Computed values

PtZn (space group Pm-3m), no spin; r2SCAN meta-GGA; volume: 14.1 Å³ per atom [measured: PtZn (P4/mmm): volume = 14.40 Å³/atom (diffraction)]
tetragonal mercury zirconium fluoride HgZrF6 (space group I41/amd); r2SCAN meta-GGA; volume: 13.1 Å³ per atom